r2SCAN gives trigonal MgZn5S3Se3 (space group #156) ((0001)-plane biaxial strain: +2.4%) (remark: without LO-TO splitting) a top zone-centre optical mode of 352 cm^-1.

r2SCAN gives ZrNbTa2Ge2 (space group P4mm) a mass per unit volume of 10.68 g cm⁻³, a ⟨dNN⟩ of 2.726 Å, a lattice parameter a of 3.809 Å, a c of 7.406 Å and an average distance from the Ta site to its 8 nearest neighbors of 2.724 Å.

HSE06 gives SrMgIn2Zn2 (space group P-3m1) (remark: without LO-TO splitting) a top zone-centre optical mode of 175 cm^-1.

HSE06 predicts that BAl2P2As (space group P3m1) has a calculated electronic band gap of 1.4 eV.

PBEsol gives orthorhombic ZnNiO2 (zinc nickel oxide) (space group #47) an arithmetic mean of the Voigt and Reuss shear moduli of 75.17 GPa, a Young's modulus (Voigt–Reuss–Hill average) of 200.8 GPa, a frequency of the highest optical mode at Γ in the computed cell of 530.4 cm^-1, a max. atomic spin moment ms of 1.331 μ_B, a Poisson's ratio (Voigt–Reuss–Hill average) of 0.336 and a vL (polycrystal) of 6.577 km s⁻¹.

r2SCAN gives Ni5AuSn6 (space group R-3) (at 4 GPa) (remark: without LO-TO splitting) a top zone-centre optical mode of 270 cm^-1.

r2SCAN+SOC predicts that monoclinic Pd3Pt5B4 (palladium platinum boride) (space group #8) has an E_f of -0.3 eV atom⁻¹.

BEEF-vdW gives trigonal Al2B2P3As (space group #156) (+4.5% shear deformation between [0001] and [11-20]) an E_strained − E_unstrained of 4.810 meV/atom and a shearing stress (τ) of 2.036 GPa.

r2SCAN predicts that Al6N5P (space group P31m) has an average volume per atom of 12 Å^3/atom.

AM05 gives tetragonal KMg4Sb3 (potassium magnesium antimonide) (space group #123) a bulk modulus K of 23 GPa.

SevenNet-0 (machine-learned potential) gives tetragonal Hf2Zr2O (hafnium zirconium oxide) (space group #123) a bulk modulus K of 155 GPa.

PET-MAD-S 1.6+D3(BJ) (machine-learned potential) gives orthorhombic SiS2 (remark: without LO-TO splitting) a top zone-centre optical mode of 627 cm^-1. Experiment gives it a highest zone-centre phonon of 630 cm⁻¹ (bulk chain structure of edge-sharing tetrahedra, Raman).